Calculated properties

| Formula | Space group | Case | measured | Functional | Calculated bandgap energy [eV] |
|---|---|---|---|---|---|
| TiO2-II | Pbcn | (100) surface, 11.3 Å film | TiO2 (Pbcn): band gap 3.18 eV (powder, nanostructure, valence-loss EELS and UV-VIS diffuse reflectance) | PBE0 | 4.84 |